CsCl-type ruthenium monosilicide
functional: r2SCAN
volume: 12 Å³/atom

PbZnSSe [P3m1], on the lattice of CdZnSSe
functional: PET-OMat-S (machine-learned potential)
lowest optical phonon at the zone centre (negative if imaginary): -30.67 cm⁻¹

Cr4Ir2O9F2 [C2/m]
functional: PBE+U
lattice constant a: 15.05 Å
lattice constant b: 3.572 Å
lattice constant c: 10.57 Å
β of the conventional cell: 133.0 °

monoclinic Te2SnO6 [P21/c, no. 14]
functional: PW91
remark: doubtful
hole mass (harmonic mean over directions): 2.890 m_e

Sc4AlN5 [I4/mmm]
functional: SevenNet-l3i5 (machine-learned potential)
energy of formation: -1.7 eV/atom

monoclinic In2GaAlN4 (indium gallium aluminum nitride) [Pm, no. 6], under uniaxial strain of -1% in the [010] direction
functional: r2SCAN
mean electron mass: 0.14 m_e

tetragonal EuSrTi2O6 (europium strontium titanium oxide) [I-42m, no. 121], (100) biaxial strain, ε = -1%
functional: PBEsol
net moment: 0.7 μB/atom

rhombohedral LaLuO3 (lanthanum lutetium oxide) [R-3c, no. 167]
functional: LDA
calculated smallest direct gap: 3.803 eV
experiment: LaLuO3 (Pnma): optical gap 5.6 eV (at an unstated temperature, on a single crystal)

monoclinic MgLa2TiO6 (magnesium lanthanum titanium oxide) [P21/c, no. 14], +3% strain along [100], no Poisson relaxation
functional: PBE
energy relative to the unstrained cell: 9.110 meV/atom
uniaxial stress, positive in tension: 7.772 GPa

rhombohedral Li2VNbO6 (lithium vanadium niobium oxide) [R3, no. 146]
functional: r2SCAN
remark: doubtful
mean electron mass: 2.24 m_e

La2FeAlO6 [R-3], -3% biaxial strain in the (0001) plane
functional: PBEsol
volume: 10 Å³/atom

rhombohedral ZnFe2HfO6 (zinc iron hafnium oxide) [R3, no. 146]
functional: PBE
remark: doubtful
mean electron mass: 3.89 m_e

Bi2TaNbO8 [Pm], +1.5% uniaxial strain along [100]
functional: PBEsol
volume: 14 Å³/atom

tetragonal Fe-Co-Pt compound Fe6CoPt [P4/mmm, no. 123]
functional: PET-OMat-S (machine-learned potential)
bulk modulus: 166 GPa

Ti3NiSi4 [Pm], +2.25% biaxial strain in the (001) plane
functional: PBEsol
volume: 14 Å³/atom

monoclinic IrNi3Si4 (iridium nickel silicide) [Pm, no. 6]
functional: MACE-MPA-0 (machine-learned potential)
shear modulus (Hill average): 74.25 GPa
Young's modulus (Hill average): 194.3 GPa

monoclinic MgSiO3 (magnesium metasilicate) [C2/m, no. 12], (100) biaxial strain, ε = -3%
functional: PBE0@PBE
calculated band gap: 7.9 eV
experiment: unstrained MgSiO3 (enstatite, Pbca): band gap 8.8 eV (300 K, normal-incidence specular reflectance)

tetragonal ordered Ga0.75Al0.25Sb [P-4m2, no. 115]
functional: PBE
elastic constant C44: 34.97 GPa
Poisson's ratio (Hill average): 0.243
Vickers hardness (empirical estimate): 4.236 GPa
longitudinal speed of sound in a polycrystal: 4.066 km/s
transverse speed of sound in a polycrystal: 2.370 km/s
elastic Debye temperature: 251.7 K

AsTe [Fm-3m]
functional: PBEsol
energy of formation: 0.1 eV/atom

trigonal ordered AlP0.5As0.5 [P3m1, no. 156], (0001) in-plane biaxial strain of +1.5%, no out-of-plane cell relaxation
functional: r2SCAN
static permittivity: 10

tetragonal WReO6 (tungsten rhenium oxide) [P4/mmm, no. 123], at the lattice parameters of WMoO6
functional: SCAN
calculated band gap: 0.0 eV

trigonal WSiC2 [P3m1, no. 156]
functional: PBE
volume: 12 Å³/atom

Zr6Co7Al16 [Fm-3m], +1% uniaxial strain along [001], other dimensions held
functional: PBEsol
density of states within about 0.4 eV of the Fermi level: 0.702 states/eV per atom
energy relative to the unstrained cell: -0.305 meV/atom
uniaxial stress, positive in tension: 1.182 GPa

orthorhombic MoW2NbC4 (molybdenum tungsten niobium carbide) [Pmm2, no. 25], under an applied pressure of 5 GPa
functional: r2SCAN
density of states within about 0.2 eV of the Fermi level: 0.340 states/eV per atom